DFT results

We ran HSE06 on Li2BaHfO4 (I-42m) and found that its lowest optical phonon at the zone centre (negative if imaginary) is 127.0 cm⁻¹. When GaInScN$_{3}$ (#156) (external pressure of 3 GPa) is calculated with PBEsol, the volume is 11 Å³/atom. When YGaGe2 (P4/mmm) is calculated with MACE-MPA-0 (machine-learned potential), the bulk modulus is 71 GPa. When Sc2GaAl (Pmma) is calculated with PBEsol, the elastic Debye temperature is 390.2 K. We ran r²SCAN on MoAg$_{2}$BaS$_{4}$ (#23) (remark: not the ground state) and found that its lowest optical phonon at the zone centre (negative if imaginary) is 21.20 cm⁻¹. When ordered In$_{0.25}$Ga$_{0.75}$P (#156) is calculated with r²SCAN, the formation energy is -0.4 eV/atom. We ran r²SCAN on RhZnF$_{6}$ (#148) (under biaxial strain of +2.4% in the (0001) plane) and found that its strain normal to the (0001) plane is -1.717 %. When WHfV$_{2}$S$_{8}$ (#25) (in the unit cell of V$_{2}$TiWS$_{8}$) is calculated with HISS, the magnetic moment is 0.2 μB/atom. When SnZnCa$_{2}$N (#123) is calculated with PBEsol, the resistivity times mean free path, ρλ (in the basal plane) is 36.15 10⁻¹⁶ Ω m², the resistivity times mean free path, ρλ (along c) is 13.02 10⁻¹⁶ Ω m², the Poisson's ratio (Hill average) is 0.244, the longitudinal speed of sound in a polycrystal is 4.959 km/s, the transverse speed of sound in a polycrystal is 2.885 km/s and the elastic Debye temperature is 351.7 K. When RbNaZrF6 (P312) is calculated with LDA, the volume is 17 Å³/atom. When Ru$_{4}$TaTi$_{3}$ (#123) is calculated with r²SCAN+SOC, the density of states within about 0.2 eV of the Fermi level is 0.383 states/eV per atom. We ran r²SCAN on chalcopyrite zinc silicon nitride (under biaxial strain of +1% in the (001) plane) and found that its strain normal to the (001) plane is -1.108 %. When CsNbO3 (P4mm) is calculated with r²SCAN, the formation energy is -2.7 eV/atom. We ran HSE06+BSE on KFrI$_{2}$ (#166) and found that its refractive index at 589 nm with excitons is 1.935. When Ti$_{2}$Ta$_{2}$CN$_{3}$ (#6) is calculated with HSE06, the calculated band gap is 0.0 eV. When Mo2VSi6 (C222) (on the lattice of Ti2VSi6) is calculated with LAK, the calculated band gap is 0.0 eV. We ran optPBE-vdW on GeBi2Te4 (R-3m) (remark: without LO-TO splitting) and found that its highest zone-center phonon is 143 cm-1. Experiment gives it a highest zone-centre phonon of 152 cm⁻¹ (single crystal, 300 K, Raman scattering). We ran vdW-DF on LaMn2GeSi (I4mm) and found that its magnetic moment is 0.8 μB/atom. When Sc2TlO4F (C2/m) is calculated with PBEsol (remark: without LO-TO splitting), the highest zone-center phonon is 584 cm-1. We ran PET-OMat-S (machine-learned potential) on AuLaNaSb (#216) and found that its shear modulus (Hill average) is 17.83 GPa, its Young's modulus (Hill average) is 47.36 GPa, its elastic constant C11 is 76.92 GPa, its elastic constant C12 is 30.45 GPa, its elastic constant C44 is 14.92 GPa and its Poisson's ratio (Hill average) is 0.328. When YPd5Si (P4/mmm) is calculated with PBEsol, the formation energy is -0.8 eV/atom. When In$_{4}$MgCaO$_{8}$ (#6) is calculated with SevenNet-0+D3(BJ) (machine-learned potential) (remark: doubtful: it relaxed to a cell whose proportions differ from the given one's by over 8%), the elastic Debye temperature is 356.5 K. We ran r²SCAN on GaHf$_{2}$ (#140) and found that its resistivity at 300 K is 36 μΩ cm. When Sn5GeSi3C (Cm) (at 1 GPa) is calculated with r²SCAN, the density of states within about 0.2 eV of the Fermi level is 0.047 states/eV per atom. When tetragonal germanium dioxide (+6.75% [001]/[110] shear strain) is calculated with B3LYP (remark: without LO-TO splitting), the highest zone-center phonon is 842 cm-1. In the lab, unstrained GeO2 (rutile-type, P42/mnm) shows a highest zone-centre phonon of 873 cm⁻¹ (300 K, micro-Raman spectroscopy). We ran HSE06 on Zn2GaAl2 (P2/m) (remark: doubtful: it includes the strain energy of another functional's geometry) and found that its formation energy is 0.1 eV/atom. When Si6GeCSn4 (C2) (+2.4% biaxial strain in the (001) plane, other dimensions held) is calculated with PBEsol (remark: without LO-TO splitting), the highest zone-center phonon is 539 cm-1. We ran HSEsol on Cd$_{3}$MnO$_{4}$ (#47) (remark: not the ground state) and found that its volume is 12 Å³/atom. When PtNiPd$_{8}$ (#65) is calculated with HSE06 (remark: doubtful), the magnetic moment is 0.5 μB/atom. We ran PBEsol on YLaO$_{4}$ (#1) and found that its formation energy is -2.9 eV/atom. We ran DD-r²SCANH on Ca$_{2}$SrNAs (#123) (in the unit cell of SrCa$_{2}$NSb) and found that its calculated smallest direct gap is 1.317 eV. We ran LDA on In$_{2}$Rh$_{2}$LaB (#123) and found that its density of states within about 0.2 eV of the Fermi level is 0.959 states/eV per atom.